Computed values

Cd2SnZnO4 (Pm); revPBE+D3(BJ) (remark: doubtful: the gap is so narrow that the bands may be crossed or inverted); theoretical Eg: 0.05 eV
SnPbZr2O6 (P4/mmm); GW (G0W0@PBE); theoretical Eg: 2.40 eV
YTe (yttrium monotelluride) (Fm-3m), keeping the LaTe lattice; PBEsol+SOC; theoretical Eg: 0.00 eV; vs measured: unstrained YTe (Fm-3m): band gap 0 eV (a metal, no gap)
Al2PSb (R3m); LDA; theoretical Eg: 0.44 eV
hcp ruthenium metal, (0001) in-plane biaxial strain of -1%; LDA; theoretical Eg: 0.00 eV; vs measured: unstrained Ru (P63/mmc): band gap 0 eV (a metal, no gap)
LaMn2Ge2 (I4/mmm), +3.38% shear deformation between [001] and [100]; GGA-PBE; theoretical Eg: 0.00 eV
cubic trisilicon tetranitride; HSE06@PBE; theoretical Eg: 4.75 eV; vs measured: band gap 4.8 eV (c (cubic))
C3Si2 (R3m), (11-20) in-plane biaxial strain of -2%; LDA; theoretical Eg: 0.21 eV
RuPBr (P-6m2), at 1 GPa; r²SCAN; theoretical Eg: 0.00 eV
TiGeSi (Fdd2), (001) in-plane biaxial strain of +0.8%; r²SCAN; theoretical Eg: 0.00 eV
MgZn5O6 (P-3m1), uniaxial strain ε = -3% along [11-20]; rSCAN; theoretical Eg: 1.68 eV
AuAg3In3Ga (Amm2), -2% biaxial strain in the (010) plane; rSCAN; theoretical Eg: 0.00 eV
Mo3ReS4Se4 (P-6m2); GGA-PBEsol; theoretical Eg: 0.00 eV
InGaAl2N4 (P-6m2); GGA-PBEsol; theoretical Eg: 1.33 eV
α-ZrNCl (Pmmn); HSE06@PBE; theoretical Eg: 3.14 eV; vs measured: ZrNCl (R-3m): band gap 3.0 eV
YAl5N6 (P3m1), biaxially strained by +4.5% in the (11-20) plane, cell otherwise fixed; HSE06@PBE; theoretical Eg: 3.46 eV
PbSnF2Br2 (P4mm); HSE06@PBE; theoretical Eg: 2.88 eV
Si2GeC (P-4m2), uniaxial strain ε = +0.8% along [110]; GGA-PBEsol; theoretical Eg: 0.00 eV
NaLi2H3 (P-3m1), -2% uniaxial strain along [11-20]; GW (G0W0@PBE); theoretical Eg: 5.73 eV
Mg2TiSiO6 (R3); HSE; theoretical Eg: 5.20 eV
AuGaAl (F-43m); GGA-PBEsol; theoretical Eg: 0.00 eV
InGa2AlO6 (R3), uniaxial strain ∥ [1-100]: -4.5%, transverse dimensions constant; HSE06@PBE; theoretical Eg: 4.34 eV
HfZrH4 (Imma); GGA-PBEsol; theoretical Eg: 0.00 eV
Rb (Im-3m), +3% uniaxial strain along [001]; r²SCAN+D3(BJ); theoretical Eg: 0.00 eV; vs measured: unstrained Rb (Im-3m): band gap 0 eV (a metal, no gap)
HfS2 (hafnium disulphide) (P63mc); PBE0@PBE; theoretical Eg: 2.52 eV; vs measured: HfS2 (P-3m1): band gap 1.96 eV (n-type)
Sr2ZrHfO6 (Amm2), at 4 GPa; GW (G0W0@PBE); theoretical Eg: 5.14 eV
AuPb2Sn2 (Ccc2); rev-vdW-DF2; theoretical Eg: 0.00 eV
B1 thallous chloride; HSE06@PBE; theoretical Eg: 2.85 eV; vs measured: TlCl (cubic, Pm-3m): band gap 3.2 eV
Mg2Cd4S3Se3 (P3m1), at 4 GPa; WC; theoretical Eg: 0.99 eV
InGaSe2, two-dimensional crystal, keeping the InGaS2 lattice; PBEsol+D3; theoretical Eg: 1.75 eV
SnSi5C3Ge3 (P3m1), uniaxial strain ε = -1% along [0001]; GGA-PBE; theoretical Eg: 0.00 eV
Li2ZrN2 (P-3m1); GLLB-SC; theoretical Eg: 3.43 eV